- FeMoO3 (Pnma): r²SCAN+U net magnetic moment 0.4 μB/atom
- CaTiN2 (P4/nmm): HSE calculated band gap 2.0 eV
- MgNi11 (P4/mmm): r²SCAN density 8.49 g/cm³, energy above competing phases 36 meV/atom, cohesive energy 4.41 eV/atom, states at Fermi level 0.97 per eV per atom
- BeMoN2 (Pnnm): r²SCAN volume 9 Å³/atom
- ordered Mg0.5Cd0.5Se (Pmc21): r²SCAN+rVV10 volume 27 Å³/atom
- Sc5CuAs3 (P63/mcm): GGA-PBE density 5.13 g/cm³, energy above competing phases 98 meV/atom, cohesive energy 4.59 eV/atom, states at Fermi level 0.91 per eV per atom
- F4IKO (P1): r²SCAN volume 19 Å³/atom
- CuS2Sc (P3m1): HSE calculated band gap 1.9 eV; vs experiment: band gap 1.8 eV (optical absorption)
- Gd2ReRu3 (P63/mmc): r²SCAN largest atomic moment 7.12 μB, magnetisation 1.49 T, size of the spin polarisation at Fermi level 3 %, lead of parallel spins over the best other order 17 meV per magnetic atom
- Rb2Te2 (Pbam): DD-r²SCANH with spin-orbit coupling calculated band gap 2.1 eV
- CeOs3Al2 (P-3m1): r²SCAN formation energy -0.2 eV/atom
- YOsIrB2 (Fdd2): GGA-PBE volume 15 Å³/atom